{"formula": "ReW5VTa", "sg": "R3m", "xc": "a learned potential, harmonic, on a structure that the potential relaxed and DFT didn't", "lowest Γ-point optical phonon frequency from a machine-learned potential (negative if imaginary) [1/cm]": 121, "highest Γ-point phonon frequency without LO-TO splitting (machine-learning potential) [1/cm]": 277, "lowest phonon frequency at cell-doubling wavevectors from a machine-learning potential (negative if imaginary) [1/cm]": 63, "most negative phonon frequency (MLIP, 0 if no imaginary modes) [1/cm]": 0, "maximum phonon frequency (machine-learning potential) [1/cm]": 280, "average phonon frequency from a machine-learning interatomic potential [1/cm]": 175}
{"formula": "Ta3W2B5", "sg": "Cmcm", "xc": "a learned potential, harmonic, on a structure that the potential relaxed and DFT didn't", "lowest Γ-point optical phonon frequency from a machine-learned potential (negative if imaginary) [1/cm]": 131, "highest Γ-point phonon frequency without LO-TO splitting (machine-learning potential) [1/cm]": 658, "lowest phonon frequency at cell-doubling wavevectors from a machine-learning potential (negative if imaginary) [1/cm]": 77, "most negative phonon frequency (MLIP, 0 if no imaginary modes) [1/cm]": 0, "maximum phonon frequency (machine-learning potential) [1/cm]": 689, "average phonon frequency from a machine-learning interatomic potential [1/cm]": 370}
{"formula": "NbFeBiNaO6", "sg": "R3", "xc": "a learned potential, harmonic, on a structure that the potential relaxed and DFT didn't", "lowest Γ-point optical phonon frequency from a machine-learned potential (negative if imaginary) [1/cm]": 95, "highest Γ-point phonon frequency without LO-TO splitting (machine-learning potential) [1/cm]": 834, "lowest phonon frequency at cell-doubling wavevectors from a machine-learning potential (negative if imaginary) [1/cm]": 47, "most negative phonon frequency (MLIP, 0 if no imaginary modes) [1/cm]": 0, "maximum phonon frequency (machine-learning potential) [1/cm]": 849, "average phonon frequency from a machine-learning interatomic potential [1/cm]": 323}
{"formula": "Sr2Nb2O7", "sg": "Ima2", "expt.": "Sr2Nb2O7 (Cmc21): highest zone-centre phonon = 864.9 cm⁻¹ (300 K, Raman scattering)", "xc": "a learned potential, harmonic, on a structure that the potential relaxed and DFT didn't", "lowest Γ-point optical phonon frequency from a machine-learned potential (negative if imaginary) [1/cm]": 55, "highest Γ-point phonon frequency without LO-TO splitting (machine-learning potential) [1/cm]": 889, "lowest phonon frequency at cell-doubling wavevectors from a machine-learning potential (negative if imaginary) [1/cm]": 52, "most negative phonon frequency (MLIP, 0 if no imaginary modes) [1/cm]": 0, "maximum phonon frequency (machine-learning potential) [1/cm]": 918, "average phonon frequency from a machine-learning interatomic potential [1/cm]": 337}
{"formula": "BePt5Rh2TiSi", "sg": "I4mm", "xc": "a learned potential, harmonic, on a structure that the potential relaxed and DFT didn't", "lowest Γ-point optical phonon frequency from a machine-learned potential (negative if imaginary) [1/cm]": 72, "highest Γ-point phonon frequency without LO-TO splitting (machine-learning potential) [1/cm]": 479, "lowest phonon frequency at cell-doubling wavevectors from a machine-learning potential (negative if imaginary) [1/cm]": 25, "most negative phonon frequency (MLIP, 0 if no imaginary modes) [1/cm]": 0, "maximum phonon frequency (machine-learning potential) [1/cm]": 479, "average phonon frequency from a machine-learning interatomic potential [1/cm]": 205}
{"formula": "WTa2CN2", "sg": "Amm2", "xc": "a learned potential, harmonic, on a structure that the potential relaxed and DFT didn't", "lowest Γ-point optical phonon frequency from a machine-learned potential (negative if imaginary) [1/cm]": 150, "highest Γ-point phonon frequency without LO-TO splitting (machine-learning potential) [1/cm]": 765, "lowest phonon frequency at cell-doubling wavevectors from a machine-learning potential (negative if imaginary) [1/cm]": 98, "most negative phonon frequency (MLIP, 0 if no imaginary modes) [1/cm]": 0, "maximum phonon frequency (machine-learning potential) [1/cm]": 777, "average phonon frequency from a machine-learning interatomic potential [1/cm]": 418}
{"formula": "LaAg2Cd9", "sg": "I41/amd", "case": "element: La", "xc": "a learned potential, harmonic, on a structure that the potential relaxed and DFT didn't", "lowest Γ-point optical phonon frequency from a machine-learned potential (negative if imaginary) [1/cm]": 28, "highest Γ-point phonon frequency without LO-TO splitting (machine-learning potential) [1/cm]": 172, "lowest phonon frequency at cell-doubling wavevectors from a machine-learning potential (negative if imaginary) [1/cm]": 23, "most negative phonon frequency (MLIP, 0 if no imaginary modes) [1/cm]": 0, "maximum phonon frequency (machine-learning potential) [1/cm]": 174, "average phonon frequency from a machine-learning interatomic potential [1/cm]": 98}
{"formula": "hafnium pyrovanadate", "sg": "Pa-3", "case": "element: V", "xc": "a learned potential, harmonic, on a structure that the potential relaxed and DFT didn't", "lowest Γ-point optical phonon frequency from a machine-learned potential (negative if imaginary) [1/cm]": 42, "highest Γ-point phonon frequency without LO-TO splitting (machine-learning potential) [1/cm]": 1065, "lowest phonon frequency at cell-doubling wavevectors from a machine-learning potential (negative if imaginary) [1/cm]": -23, "most negative phonon frequency (MLIP, 0 if no imaginary modes) [1/cm]": -23, "maximum phonon frequency (machine-learning potential) [1/cm]": 1066}
{"formula": "sodium tetrafluoroberyllate", "sg": "Fddd", "case": "element: Na", "xc": "a learned potential, harmonic, on a structure that the potential relaxed and DFT didn't", "lowest Γ-point optical phonon frequency from a machine-learned potential (negative if imaginary) [1/cm]": 86, "highest Γ-point phonon frequency without LO-TO splitting (machine-learning potential) [1/cm]": 870, "lowest phonon frequency at cell-doubling wavevectors from a machine-learning potential (negative if imaginary) [1/cm]": 52, "most negative phonon frequency (MLIP, 0 if no imaginary modes) [1/cm]": 0, "maximum phonon frequency (machine-learning potential) [1/cm]": 937, "average phonon frequency from a machine-learning interatomic potential [1/cm]": 332}
{"formula": "lanthanum tantalate", "sg": "C2/c", "expt.": "LaTaO4 (P21/c): highest zone-centre phonon = 832 cm⁻¹ (polycrystal, 97.5% dense, infrared reflectivity fit)", "xc": "a learned potential, harmonic, on a structure that the potential relaxed and DFT didn't", "lowest Γ-point optical phonon frequency from a machine-learned potential (negative if imaginary) [1/cm]": 106, "highest Γ-point phonon frequency without LO-TO splitting (machine-learning potential) [1/cm]": 812, "lowest phonon frequency at cell-doubling wavevectors from a machine-learning potential (negative if imaginary) [1/cm]": 71, "most negative phonon frequency (MLIP, 0 if no imaginary modes) [1/cm]": 0, "maximum phonon frequency (machine-learning potential) [1/cm]": 839, "average phonon frequency from a machine-learning interatomic potential [1/cm]": 351}
{"formula": "InMgPbNaSe4", "sg": "Imma", "xc": "a learned potential, harmonic, on a structure that the potential relaxed and DFT didn't", "lowest Γ-point optical phonon frequency from a machine-learned potential (negative if imaginary) [1/cm]": 29, "highest Γ-point phonon frequency without LO-TO splitting (machine-learning potential) [1/cm]": 240, "lowest phonon frequency at cell-doubling wavevectors from a machine-learning potential (negative if imaginary) [1/cm]": 33, "most negative phonon frequency (MLIP, 0 if no imaginary modes) [1/cm]": 0, "maximum phonon frequency (machine-learning potential) [1/cm]": 262, "average phonon frequency from a machine-learning interatomic potential [1/cm]": 127}
{"formula": "nitrogen trifluoride", "sg": "Pa-3", "xc": "a learned potential, harmonic, on a structure that the potential relaxed and DFT didn't", "lowest Γ-point optical phonon frequency from a machine-learned potential (negative if imaginary) [1/cm]": -15, "highest Γ-point phonon frequency without LO-TO splitting (machine-learning potential) [1/cm]": 1053, "lowest phonon frequency at cell-doubling wavevectors from a machine-learning potential (negative if imaginary) [1/cm]": -5, "maximum phonon frequency (machine-learning potential) [1/cm]": 1053}
{"formula": "Pd2BaP4", "sg": "I4/mmm", "case": "element: Ba", "xc": "a learned potential, harmonic, on a structure that the potential relaxed and DFT didn't", "lowest Γ-point optical phonon frequency from a machine-learned potential (negative if imaginary) [1/cm]": 77, "highest Γ-point phonon frequency without LO-TO splitting (machine-learning potential) [1/cm]": 493, "lowest phonon frequency at cell-doubling wavevectors from a machine-learning potential (negative if imaginary) [1/cm]": 55, "most negative phonon frequency (MLIP, 0 if no imaginary modes) [1/cm]": 0, "maximum phonon frequency (machine-learning potential) [1/cm]": 500, "average phonon frequency from a machine-learning interatomic potential [1/cm]": 219}
{"formula": "Ti3Ru2OsP3", "sg": "Amm2", "xc": "a learned potential, harmonic, on a structure that the potential relaxed and DFT didn't", "lowest Γ-point optical phonon frequency from a machine-learned potential (negative if imaginary) [1/cm]": 71, "highest Γ-point phonon frequency without LO-TO splitting (machine-learning potential) [1/cm]": 424, "lowest phonon frequency at cell-doubling wavevectors from a machine-learning potential (negative if imaginary) [1/cm]": 59, "most negative phonon frequency (MLIP, 0 if no imaginary modes) [1/cm]": 0, "maximum phonon frequency (machine-learning potential) [1/cm]": 441, "average phonon frequency from a machine-learning interatomic potential [1/cm]": 238}
{"formula": "YPdGa5Ge", "sg": "P4mm", "case": "element: Y", "xc": "a learned potential, harmonic, on a structure that the potential relaxed and DFT didn't", "lowest Γ-point optical phonon frequency from a machine-learned potential (negative if imaginary) [1/cm]": -25, "highest Γ-point phonon frequency without LO-TO splitting (machine-learning potential) [1/cm]": 282, "lowest phonon frequency at cell-doubling wavevectors from a machine-learning potential (negative if imaginary) [1/cm]": -14, "most negative phonon frequency (MLIP, 0 if no imaginary modes) [1/cm]": -25, "maximum phonon frequency (machine-learning potential) [1/cm]": 287}
{"formula": "CrNbO4", "sg": "P2/c", "xc": "a learned potential, harmonic, on a structure that the potential relaxed and DFT didn't", "lowest Γ-point optical phonon frequency from a machine-learned potential (negative if imaginary) [1/cm]": 138, "highest Γ-point phonon frequency without LO-TO splitting (machine-learning potential) [1/cm]": 822, "lowest phonon frequency at cell-doubling wavevectors from a machine-learning potential (negative if imaginary) [1/cm]": 65, "most negative phonon frequency (MLIP, 0 if no imaginary modes) [1/cm]": 0, "maximum phonon frequency (machine-learning potential) [1/cm]": 848, "average phonon frequency from a machine-learning interatomic potential [1/cm]": 408}
{"formula": "BaNi2Si2", "sg": "I4/mmm", "xc": "a learned potential, harmonic, on a structure that the potential relaxed and DFT didn't", "lowest Γ-point optical phonon frequency from a machine-learned potential (negative if imaginary) [1/cm]": 71, "highest Γ-point phonon frequency without LO-TO splitting (machine-learning potential) [1/cm]": 364, "lowest phonon frequency at cell-doubling wavevectors from a machine-learning potential (negative if imaginary) [1/cm]": -42, "most negative phonon frequency (MLIP, 0 if no imaginary modes) [1/cm]": -42, "maximum phonon frequency (machine-learning potential) [1/cm]": 364}
{"formula": "Al3BiLa2O9", "sg": "P3c1", "xc": "a learned potential, harmonic, on a structure that the potential relaxed and DFT didn't", "lowest Γ-point optical phonon frequency from a machine-learned potential (negative if imaginary) [1/cm]": -12, "highest Γ-point phonon frequency without LO-TO splitting (machine-learning potential) [1/cm]": 787, "lowest phonon frequency at cell-doubling wavevectors from a machine-learning potential (negative if imaginary) [1/cm]": 30, "most negative phonon frequency (MLIP, 0 if no imaginary modes) [1/cm]": -12, "maximum phonon frequency (machine-learning potential) [1/cm]": 789}
{"formula": "GaV3C2", "sg": "P63/mmc", "xc": "a learned potential, harmonic, on a structure that the potential relaxed and DFT didn't", "lowest Γ-point optical phonon frequency from a machine-learned potential (negative if imaginary) [1/cm]": 84, "highest Γ-point phonon frequency without LO-TO splitting (machine-learning potential) [1/cm]": 689, "lowest phonon frequency at cell-doubling wavevectors from a machine-learning potential (negative if imaginary) [1/cm]": 48, "most negative phonon frequency (MLIP, 0 if no imaginary modes) [1/cm]": 0, "maximum phonon frequency (machine-learning potential) [1/cm]": 715, "average phonon frequency from a machine-learning interatomic potential [1/cm]": 381}
{"formula": "PdNa2H4", "sg": "I4/mmm", "xc": "a learned potential, harmonic, on a structure that the potential relaxed and DFT didn't", "lowest Γ-point optical phonon frequency from a machine-learned potential (negative if imaginary) [1/cm]": 146, "highest Γ-point phonon frequency without LO-TO splitting (machine-learning potential) [1/cm]": 1926, "lowest phonon frequency at cell-doubling wavevectors from a machine-learning potential (negative if imaginary) [1/cm]": 50, "most negative phonon frequency (MLIP, 0 if no imaginary modes) [1/cm]": 0, "maximum phonon frequency (machine-learning potential) [1/cm]": 1934, "average phonon frequency from a machine-learning interatomic potential [1/cm]": 662}
{"formula": "Tc2ScSiC", "sg": "Cmcm", "xc": "a learned potential, harmonic, on a structure that the potential relaxed and DFT didn't", "lowest Γ-point optical phonon frequency from a machine-learned potential (negative if imaginary) [1/cm]": 136, "highest Γ-point phonon frequency without LO-TO splitting (machine-learning potential) [1/cm]": 859, "lowest phonon frequency at cell-doubling wavevectors from a machine-learning potential (negative if imaginary) [1/cm]": 77, "most negative phonon frequency (MLIP, 0 if no imaginary modes) [1/cm]": -17, "maximum phonon frequency (machine-learning potential) [1/cm]": 859}
{"formula": "V4RhCr3Ca8O24", "sg": "P-1", "xc": "a learned potential, harmonic, on a structure that the potential relaxed and DFT didn't", "lowest Γ-point optical phonon frequency from a machine-learned potential (negative if imaginary) [1/cm]": 83, "highest Γ-point phonon frequency without LO-TO splitting (machine-learning potential) [1/cm]": 778, "lowest phonon frequency at cell-doubling wavevectors from a machine-learning potential (negative if imaginary) [1/cm]": 76, "most negative phonon frequency (MLIP, 0 if no imaginary modes) [1/cm]": 0, "maximum phonon frequency (machine-learning potential) [1/cm]": 782, "average phonon frequency from a machine-learning interatomic potential [1/cm]": 360}
{"formula": "ScMo2C2H", "sg": "Imm2", "xc": "a learned potential, harmonic, on a structure that the potential relaxed and DFT didn't", "lowest Γ-point optical phonon frequency from a machine-learned potential (negative if imaginary) [1/cm]": 195, "highest Γ-point phonon frequency without LO-TO splitting (machine-learning potential) [1/cm]": 1127, "lowest phonon frequency at cell-doubling wavevectors from a machine-learning potential (negative if imaginary) [1/cm]": 71, "most negative phonon frequency (MLIP, 0 if no imaginary modes) [1/cm]": 0, "maximum phonon frequency (machine-learning potential) [1/cm]": 1133, "average phonon frequency from a machine-learning interatomic potential [1/cm]": 471}
{"formula": "AuLaBa2O6", "sg": "R-3", "case": "element: Au", "xc": "a learned potential, harmonic, on a structure that the potential relaxed and DFT didn't", "lowest Γ-point optical phonon frequency from a machine-learned potential (negative if imaginary) [1/cm]": 35, "highest Γ-point phonon frequency without LO-TO splitting (machine-learning potential) [1/cm]": 717, "lowest phonon frequency at cell-doubling wavevectors from a machine-learning potential (negative if imaginary) [1/cm]": 54, "most negative phonon frequency (MLIP, 0 if no imaginary modes) [1/cm]": 0, "maximum phonon frequency (machine-learning potential) [1/cm]": 805, "average phonon frequency from a machine-learning interatomic potential [1/cm]": 291}